tetragonal FrRb3Te2 (P-4m2), neutral v_Te defect, 24-atom cell by DFT-PBEsol -> calculated widest band gap in the vicinity of the Fermi level 1.134 eV, calculated energy gap between occupied and unoccupied states 0.368 eV
cubic Li2MgSi (F-43m), neutral Mg_Li defect (next to 4 Li and 4 Si), 64-atom cell by DFT (r2SCAN) -> calculated widest band gap in the vicinity of the Fermi level 0.262 eV, calculated energy gap between occupied and unoccupied states 0.000 eV
orthorhombic Al2GaIn4P7 (Imm2), neutral Ga_Al defect (site 1 of 2), 28-atom cell by hybrid DFT (HSE06) -> calculated widest band gap in the vicinity of the Fermi level 1.911 eV, calculated energy gap between occupied and unoccupied states 1.911 eV
rhombohedral GaInSSe (R3m), neutral In_Se defect (next to 3 In), 32-atom cell by HSE06+D3(BJ) -> calculated widest band gap in the vicinity of the Fermi level 0.522 eV, calculated energy gap between occupied and unoccupied states 0.000 eV
orthorhombic ZnSiN2 (Pna21) by hybrid DFT (HSE06) -> calculated widest band gap in the vicinity of the Fermi level 4.893 eV, calculated energy gap between occupied and unoccupied states 4.893 eV
monoclinic AuI4O12Rb (C2) by WC -> calculated widest band gap in the vicinity of the Fermi level 2.134 eV, calculated energy gap between occupied and unoccupied states 2.134 eV [observed: band gap 2.5 eV]
tetragonal Mg2SiTe4 (I-42m) by GW (G0W0@r2SCAN) -> calculated widest band gap in the vicinity of the Fermi level 2.742 eV, calculated energy gap between occupied and unoccupied states 2.742 eV
rhombohedral Al2MgO6Ti (R3), P_O defect (site 1 of 2), 1 in 24 by DFT-PBEsol (remark: doubtful) -> calculated widest band gap in the vicinity of the Fermi level 0.810 eV
orthorhombic CMgN2 (Pnma), O_N defect (site 2 of 2), 1 in 16 by hybrid DFT (HSE06) -> calculated widest band gap in the vicinity of the Fermi level 2.744 eV, calculated energy gap between occupied and unoccupied states 2.744 eV, total magnetic moment per cell 1 μ_B, largest on-site spin moment 0.207 μ_B
cubic Ba2O6SnTi (Fm-3m) by DFT (LDA) -> calculated widest band gap in the vicinity of the Fermi level 2.858 eV, calculated energy gap between occupied and unoccupied states 2.858 eV
orthorhombic Cd3Mg2S4Se (Imm2), Te_S defect (site 2 of 4), 1 in 20 by r2SCANh -> calculated widest band gap in the vicinity of the Fermi level 2.668 eV, calculated energy gap between occupied and unoccupied states 2.668 eV
Ge2SSe (P3m1), neutral Ge vacancy (site 5 of 6), 48-atom cell by DFT (r2SCAN) -> calculated widest band gap in the vicinity of the Fermi level 0.243 eV, calculated energy gap between occupied and unoccupied states 0.000 eV [observed: undoped Ge2SSe (alloy, Pnma): band gap 1.38 eV (polarised absorption and photoreflectance)]
monoclinic Cd3LiO4Rb (Cm) by hybrid DFT (HSE06) -> calculated widest band gap in the vicinity of the Fermi level 2.106 eV, calculated energy gap between occupied and unoccupied states 2.106 eV
orthorhombic Cs2PdS2 (Cmc2_1), Pt_Pd defect, 16.7% Pt by DD-PBE0 -> calculated widest band gap in the vicinity of the Fermi level 2.417 eV, calculated energy gap between occupied and unoccupied states 2.417 eV
orthorhombic AgCNS (Pnnm), Sn_Ag defect, 1 in 8 by hybrid DFT (HSE06) -> calculated widest band gap in the vicinity of the Fermi level 1.417 eV, calculated energy gap between occupied and unoccupied states 0.967 eV, total magnetic moment per cell 1 μ_B, largest on-site spin moment 0.297 μ_B [observed: AgCNS (C2/c): band gap 3.4 eV (powder, nanostructure, diffuse reflectance)]
monoclinic Ag3As2NO7Sc (Cm), far pair by hybrid DFT (HSE06) (remark: doubtful) -> calculated widest band gap in the vicinity of the Fermi level 1.406 eV, calculated energy gap between occupied and unoccupied states 1.406 eV
tetragonal LuNbO8Si2 (I-4), neutral v_Lu defect, 60-atom cell by HSE12 -> calculated widest band gap in the vicinity of the Fermi level 2.679 eV, calculated energy gap between occupied and unoccupied states 0.311 eV, total magnetic moment per cell 3 μ_B, largest on-site spin moment 0.391 μ_B
trigonal HgS2Sn (P3m1), Bi_S defect (site 1 of 2), 1 in 18 by hybrid DFT (HSE06) (remark: doubtful: it relaxed to a cell whose proportions differ from the given one's by over 8%) -> calculated widest band gap in the vicinity of the Fermi level 0.967 eV, calculated energy gap between occupied and unoccupied states 0.000 eV, total magnetic moment per cell 0.491 μ_B, largest on-site spin moment 0.131 μ_B
delafossite AgAlO2 (R-3m), Cd_Ag defect, 1 in 7 by DFT (r2SCAN) -> calculated widest band gap in the vicinity of the Fermi level 1.269 eV, calculated energy gap between occupied and unoccupied states 0.000 eV [observed: undoped AgAlO2 (3-layer polytype, R-3m): band gap 3.2 eV (powder, diffuse reflectance)]
tetragonal As2CdLa2O2Zn (P-4m2), neutral O_i defect, 32-atom cell by hybrid DFT (HSE06) -> calculated widest band gap in the vicinity of the Fermi level 1.831 eV, calculated energy gap between occupied and unoccupied states 1.831 eV
monoclinic AsB4P2Sb (Cm), Ge_As defect, 1 in 4 by hybrid DFT (HSE06) -> calculated widest band gap in the vicinity of the Fermi level 1.047 eV, calculated energy gap between occupied and unoccupied states 0.000 eV
tetragonal AgNa2O4P (I-42m) by DD-r2SCANH -> calculated widest band gap in the vicinity of the Fermi level 5.189 eV, calculated energy gap between occupied and unoccupied states 5.189 eV
pyrochlore Gd2O7Sn2, Si_Sn defect, 1 in 8 by DD-RSH-CAM -> calculated widest band gap in the vicinity of the Fermi level 5.617 eV, calculated energy gap between occupied and unoccupied states 5.617 eV, total magnetic moment per cell 56 μ_B, largest on-site spin moment 6.979 μ_B [observed: undoped Gd2O7Sn2 (Fd-3m): band gap 4.9 eV (experimental value quoted from Pei et al.)]
monoclinic H3ILiN (P2_1), Ni_Li defect, 1 in 12 by r2SCANh -> calculated widest band gap in the vicinity of the Fermi level 2.618 eV, calculated energy gap between occupied and unoccupied states 2.618 eV, total magnetic moment per cell 1 μ_B, largest on-site spin moment 0.937 μ_B
monoclinic Ge2Lu2O7 (C2/m), Cl_O defect (site 3 of 3), 1 in 21 by hybrid DFT (HSE06) -> calculated widest band gap in the vicinity of the Fermi level 2.551 eV, calculated energy gap between occupied and unoccupied states 1.802 eV, total magnetic moment per cell 1 μ_B, largest on-site spin moment 0.149 μ_B
trigonal Al5As5InP (P3m1), Sn_In defect, 1 in 4 by DFT-PBEsol (remark: doubtful: the moment doesn't fit the electron count, so bands are partly filled on this k-mesh) -> calculated widest band gap in the vicinity of the Fermi level 0.566 eV, calculated energy gap between occupied and unoccupied states 0.000 eV
monoclinic HfS6Se2Sn3 (C2/m), neutral F_i defect, 24-atom cell by DFT-PBEsol -> calculated widest band gap in the vicinity of the Fermi level 0.288 eV, calculated energy gap between occupied and unoccupied states 0.000 eV
Ge2SeTe (Cm), As substituting for Te (site 2 of 2), 12.5% As by SCAN -> calculated widest band gap in the vicinity of the Fermi level 0.391 eV, calculated energy gap between occupied and unoccupied states 0.000 eV
Bi2SSe2 (C2/m) by DFT (LDA) -> calculated widest band gap in the vicinity of the Fermi level 0.427 eV, calculated energy gap between occupied and unoccupied states 0.427 eV
rhombohedral ordered Cs1.5Li1.5As (R-3m), S_As defect, 1 in 8 by hybrid DFT (HSE06) -> calculated widest band gap in the vicinity of the Fermi level 1.681 eV, calculated energy gap between occupied and unoccupied states 0.000 eV
rhombohedral AlLuO6Y2 (R-3), neutral H_i defect, 30-atom cell by DFT (r2SCAN) -> calculated widest band gap in the vicinity of the Fermi level 4.101 eV, calculated energy gap between occupied and unoccupied states 0.558 eV
CuSiF6 (P-1), neutral F vacancy (site 1 of 3), 32-atom cell by r2SCAN+D4 (remark: doubtful: the moment doesn't fit the electron count, so bands are partly filled on this k-mesh) -> calculated widest band gap in the vicinity of the Fermi level 3.398 eV, calculated energy gap between occupied and unoccupied states 0.000 eV